Calculated properties

- MoCuAl4 (P4/mmm), (101) surface, 6.7 Å film: HSE06 calculated bandgap energy 0.00 eV
- potassium thallium chloride (KTlCl2) (Fm-3m), (110)-oriented surface, 8.0 Å thick layer: TASK calculated bandgap energy 5.43 eV
- Pb3SnSSe3 (Cm), (010)-oriented surface, 10.6 Å thick layer: HSE12+SOC calculated bandgap energy 1.07 eV
- Ca-Pd-Cu-Al compound Ca2PdCuAl4 (Amm2), (010)-oriented surface, 8.3 Å thick layer: HSE06 calculated bandgap energy 0.00 eV
- In6P2As3Sb (P2/m), (110)-oriented surface, 3.4 Å thick layer: HSE06 calculated bandgap energy 0.25 eV
- MgWRh2 (P4/mmm), (110) surface, 10.1 Å film: HSE06 calculated bandgap energy 0.00 eV
- CrSnO4 (I-4m2), (100) surface, 3.8 Å film: HSE06 calculated bandgap energy 2.27 eV
- Pb3GeSe4 (Pm): HLE17 calculated bandgap energy 0.49 eV
- manganese hafnium tungsten oxide (Mn2HfWO8) (Cmmm), (010)-oriented surface, 7.0 Å thick layer: HSEsol (remark: not the ground state) calculated bandgap energy 2.96 eV
- Co-V compound CoV (Pm-3m), (110)-oriented surface, 12.1 Å thick layer: N12 calculated bandgap energy 0.00 eV
- titanium iridium germanide (TiIrGe) (P-6m2), (11-20)-oriented surface, 10.6 Å thick layer: r2SCAN+SOC calculated bandgap energy 0.00 eV [measured: bulk TiIrGe (Pnma): band gap = 0 eV (a metal, no gap)]
- potassium hexafluorozirconate (C2/c): TM calculated bandgap energy 5.82 eV
- Pb2SnSTe2 (P3m1), (11-20) surface, 4.4 Å film: HISS calculated bandgap energy 1.98 eV
- La-Ni-Cu compound LaNiCu2 (R3m), (11-20)-oriented surface, 4.1 Å thick layer: HSE06 calculated bandgap energy 0.00 eV
- CeS2 (P4/nmm): r2SCAN (remark: doubtful: the gap is so narrow that the bands may be crossed or inverted) calculated bandgap energy 0.04 eV
- Zr4V8W4C5N3 (Fmm2): HSE06 calculated bandgap energy 0.00 eV
- In4GaP2As3 (C2): MS-PBEl calculated bandgap energy 0.40 eV
- rubidium calcium zinc selenide (Rb2CaZn2Se4) (C2/m): HSE06 calculated bandgap energy 2.77 eV
- Mg-Y-Au compound MgY2Au (P4/mmm), (110)-oriented surface, 5.2 Å thick layer: PBEsol calculated bandgap energy 0.00 eV
- Co2AgCu (R3m), (11-20) surface, 3.9 Å film: PBEsol calculated bandgap energy 0.00 eV
- lithium barium niobium nitride (Li3Ba2NbN4) (C2/c), (001)-oriented surface, 9.6 Å thick layer: optB88-vdW calculated bandgap energy 1.54 eV
- SrZnOTe (P6_3mc), (11-20)-oriented surface, 6.2 Å thick layer: HSE06 calculated bandgap energy 3.25 eV
- Ca-Gd-Li-Pb compound CaGdLi2Pb2 (C2/m): HSE06 calculated bandgap energy 0.00 eV
- strontium phosphide (P-3m1): PBEsol calculated bandgap energy 0.57 eV